DFT results

[HSE06@PBE] Zr₂HfPb₃O₉ in #123: calculated smallest direct gap = 3.506 eV
[hybrid DFT (HSE06)] HfSi2O6 in C222: calculated smallest direct gap = 6.872 eV
[HSE06@PBE] Te3MoO12 in R-3: calculated smallest direct gap = 3.235 eV
[DFT-LDA] ordered NaTa₀.₅Nb₀.₅O₃ in #148: calculated smallest direct gap = 2.429 eV
[PBE+D3(BJ)] zinc-blende AlN: calculated smallest direct gap = 4.479 eV [measured: AlN (F-43m): smallest direct gap = 5.93 eV (film, spectroscopic ellipsometry)]
[DFT (PBE)] ferroelectric NbLiO₃, uniaxial strain ∥ [11-20]: -1%: calculated smallest direct gap = 3.534 eV [measured: unstrained NbLiO3 (R3c): smallest direct gap = 4.0 eV (single crystal, 298 K, direct transition)]
[HSE06@PBE] BiSb₃Se₂Te₄, freestanding sheet, uniaxial strain of +0.5% parallel to the shortest primitive vector: calculated smallest direct gap = 1.310 eV
[HSE06@PBE] LiCa4GaAs4 in Cm, +2.4% uniaxial strain along [001], other dimensions held: calculated smallest direct gap = 0.802 eV
[DFT (PBE)] ZnCaO₂ in #156: calculated smallest direct gap = 1.774 eV
[GW (G0W0@PBEsol)] Ge4S2SeTe in Pm, +1% biaxial strain in the (001) plane: calculated smallest direct gap = 1.025 eV
[HSE06@PBE] SrBa₂Si₆N₂O₁₂ in #143, external pressure of 6 GPa: calculated smallest direct gap = 6.876 eV
[HSE06@PBE] ordered Si₀.₅Ge₀.₅ZrO₄ in #25, external pressure of 2 GPa: calculated smallest direct gap = 3.165 eV
[HSE06@PBE] PbBa₂GeF₁₂ in #12: calculated smallest direct gap = 5.661 eV
[HSE06@PBE] W₂TeO₉ in #65, applied [100]–[001] shear of +1.5%: calculated smallest direct gap = 3.071 eV
[DFT (PBE)] PtTiS₄ in #10, at the lattice parameters of ZrPtS₄: calculated smallest direct gap = 0.393 eV
[hybrid DFT (HSE06)] orthorhombic CaCl₂ in #58, (100) plane strained biaxially by +1%: calculated smallest direct gap = 7.115 eV [measured: unstrained CaCl2 (Pnnm): band gap = 10.5 eV (single crystal, XPS and quantum yield)]
[PBE0@PBE] SnZrBa₂O₆ in #87, at the lattice parameters of Sr₂ZrSnO₆: calculated smallest direct gap = 7.320 eV [measured: unstrained BaZr0.5Sn0.5O3 (alloy, Pm-3m): band gap = 4.2 eV (UV-vis diffuse reflectance at room temperature)]
[DFT (PBE)] half-Heusler TiPtGe in F-43m, +2.4% uniaxial strain along [001]: calculated smallest direct gap = 1.665 eV
[r2SCAN0] YInV2O8 in I-4: calculated smallest direct gap = 4.635 eV
[hybrid DFT (HSE06)] Pt₂AlAuF₁₂ in #2: calculated smallest direct gap = 2.039 eV
[HSE06@PBE] SnSiSe4 in C2, -1.5% biaxial strain in the (010) plane: calculated smallest direct gap = 1.734 eV
[GW (G0W0@PBE)] TiSnPb₂O₆ in #99: calculated smallest direct gap = 3.485 eV
[r2SCAN0] cubic BiLi₃: calculated smallest direct gap = 2.675 eV
[GW (G0W0@PBE)] NaKO in #216, external pressure of 20 GPa: calculated smallest direct gap = 5.210 eV